barium monoxide [P6₃/mmc]; hybrid DFT (HSE06) (remark: without LO-TO splitting); top optical phonon 251 cm⁻¹ [experiment: BaO (Fm-3m): highest zone-centre phonon = 146 cm⁻¹ (infrared TO mode)]
cesium hydrogen sulfide [P2₁/m], -1% biaxial strain parallel to (010); DFT (PBEsol) (remark: without LO-TO splitting); top optical phonon 2572 cm⁻¹
disodium selenide [P3̄m1]; DFT (PBEsol) (remark: without LO-TO splitting); top optical phonon 181 cm⁻¹
BaSr4N2Te2 [C2/m]; PBEsol0 (remark: without LO-TO splitting); top optical phonon 461 cm⁻¹
Ru₂Mo₃Cr [R3̄m], -1.2% biaxial strain parallel to (112̄0); DFT (PBEsol) (remark: without LO-TO splitting); top optical phonon 408 cm⁻¹
PdCs₂H₆ [Fm3̄m]; DFT (LDA) (remark: without LO-TO splitting); top optical phonon 1972 cm⁻¹
InAl3AsSb3 [P3m1]; PET-MAD-S 1.6 (machine-learned potential) (remark: without LO-TO splitting); top optical phonon 351 cm⁻¹
SnCd2Zn2Te5 [R3m]; hybrid DFT (HSE06) (remark: without LO-TO splitting); top optical phonon 177 cm⁻¹
GaCdCuS₃ [Cm], -1.5% biaxial strain parallel to (001); DFT (PBEsol) (remark: without LO-TO splitting); top optical phonon 370 cm⁻¹
Ga₂InAlAs₃Sb [Amm2], +1.5% biaxial strain parallel to (001); DFT (PBEsol) (remark: without LO-TO splitting); top optical phonon 313 cm⁻¹
B2 CuPd, -0.5% biaxial strain parallel to (111); DFT (LDA) (remark: without LO-TO splitting); top optical phonon 236 cm⁻¹
ZnMgSi [F4̄3m]; AM05 (remark: without LO-TO splitting); top optical phonon 254 cm⁻¹
Sr2SiF8 [C2/m]; DFT (PBEsol) (remark: without LO-TO splitting); top optical phonon 796 cm⁻¹
Mo₂WTaC₄ [P3m1]; DFT (PBEsol) (remark: without LO-TO splitting); top optical phonon 742 cm⁻¹
Cs₂O₈IBr [I4̄m2]; DFT (PBEsol) (remark: without LO-TO splitting); top optical phonon 868 cm⁻¹
Sn₂C₃Si₃ [R3m]; DFT (r2SCAN) (remark: without LO-TO splitting); top optical phonon 875 cm⁻¹